DFT results

crystal & symmetry & system & theory & remark & result & experiment \\
\hline
Cr2HfZrN4 & R3m & W substituting for Cr (site 1 of 2), 1 in 8 & DFT (PBEsol) & - & electronic DOS in a window of about ±0.4 eV centered on the Fermi energy 0.391 states/eV per atom; near-EF spin polarization 7.14 %; cell spin magnetic moment 14.78 μB; maximum spin magnetic moment on a single atom 2.198 μB & - \\
Ni2Fe2Mn(110) & P4/mmm & 5.2 Å thick & DFT (PBEsol) & doubtful & workfunction 4.65 eV & - \\
RuLaGe & P4/nmm & - & HSE03 & - & calculated band gap 0.00 eV & - \\
LaRb3Cl6(010) & C2/m & 8.0 Å thick & hybrid DFT (HSE06) & - & surface energy σ 0.12 J/m2 & - \\
Ir8Ti(110) & I4/mmm & 17.2 Å thick & DFT (PBEsol) & - & electronic DOS in a window of about ±0.2 eV centered on the Fermi energy 1.118 states/eV per atom & - \\
Cd2P3I & C2/c & - & hybrid DFT (HSE06) & - & calculated widest band gap in the vicinity of the Fermi level 1.798 eV; calculated HOMO-LUMO gap 1.798 eV & band gap 1.74 eV (powder) \\
Cu2SiSe3(010) & Cc & 11.6 Å thick & DFT (LDA) & doubtful: it includes the strain energy of another functional's geometry & surface energy σ 0.60 J/m2 & - \\
PdRh & - & thin (11-20)-oriented layer, about 10 Å thick, with lithium in place of the outermost palladium & DFT (PBEsol) & - & workfunction 3.92 eV & - \\
HfTeSe4 & C2/m & freestanding sheet, 3 ML & TASK & doubtful & electron effective mass m* 0.19 m_0 & - \\
Na2CdSnCl6 & R3 & neutral Cu interstitial, 30-atom cell, from the pure elements & MS0 & doubtful: it includes the strain energy of another functional's geometry & formation energy E_f 2.21 eV & - \\
chalcopyrite CuInS2 & I-42d & Se substituting for Cu, 1 in 8 & DFT (PBEsol) & - & substitutional energy 2.21 eV & - \\
Pd6SrSb4 & P-6m2 & potassium at the strontium position, 1 in every 6 substituted & DFT (r2SCAN) & - & electronic DOS in a window of about ±0.4 eV centered on the Fermi energy 0.421 states/eV per atom & - \\